Task: estimate the revPBE result for CsHg2 in Fd-3m, cubic (remark: doubtful).
Answer: density of states within about 0.4 eV of the Fermi energy 0.749 states/eV per atom

Q: What does r2SCAN+D3(BJ) give for Cl substituting for Se (next to 3 W) in NbWSe4 in P-6m2 (1 in 16)?
A: The density of states within about 0.4 eV of the Fermi energy is 0.414 states/eV per atom.

Task: estimate the GFN1-xTB (tight binding) result for NbWSSe3 in P3m1, trigonal (remark: doubtful: it relaxed to a cell whose proportions differ from the given one's by over 8%).
Answer: density of states within about 0.4 eV of the Fermi energy 0.550 states/eV per atom

Q: What does DFT-PBEsol give for MoSi3C4 in P-43m, cubic (remark: not the ground state; doubtful)?
A: The density of states within about 0.4 eV of the Fermi energy is 0.452 states/eV per atom and the maximum site-projected spin moment is 0.463 μB.

Task: estimate the DFT (LDA) result for Nb2Mo4IrPt in Pm, monoclinic.
Answer: density of states within about 0.4 eV of the Fermi energy 1.033 states/eV per atom

Q: What does DFT-PBEsol give for rhombohedral BiFeO3 in R3c (remark: not the ground state)?
A: The density of states within about 0.4 eV of the Fermi energy is 0.530 states/eV per atom, the spin polarization around the Fermi energy is -48.63 % and the maximum site-projected spin moment is 3.430 μB.
Experiment gives it an ordered moment of 4.11 μB (rhombohedrally distorted perovskite, single crystal, for Fe).

Task: estimate the DFT-PBEsol result for the Zr_Ti defect in TiNbB2 in Amm2, orthorhombic (site fraction 1/7) (remark: doubtful: it relaxed to a cell whose proportions differ from the given one's by over 8%).
Answer: density of states within about 0.4 eV of the Fermi energy 0.420 states/eV per atom

Task: estimate the DFT-PBE result for HfTi4N5 in R-3m, rhombohedral.
Answer: density of states within about 0.4 eV of the Fermi energy 0.399 states/eV per atom

Q: What does PBE+D3(BJ) give for the Ga_i^× defect in SrGa2Al2 in Imm2, orthorhombic (supercell of 25 atoms)?
A: The density of states within about 0.4 eV of the Fermi energy is 0.299 states/eV per atom.

Q: What does DFT (LDA) give for the V_Si^× defect (next to 4 Co) in Co3NiSi8 in Pmmm, orthorhombic (supercell of 24 atoms)?
A: The density of states within about 0.4 eV of the Fermi energy is 0.354 states/eV per atom.

Task: estimate the DFT-PBE result for the Cl_Se defect in MoNbS2Se2 in P-6m2, hexagonal (doped with 12.5% chlorine).
Answer: density of states within about 0.4 eV of the Fermi energy 0.328 states/eV per atom

Task: estimate the DFT (r2SCAN) result for hexagonal TiB2.
Answer: density of states within about 0.4 eV of the Fermi energy 0.124 states/eV per atom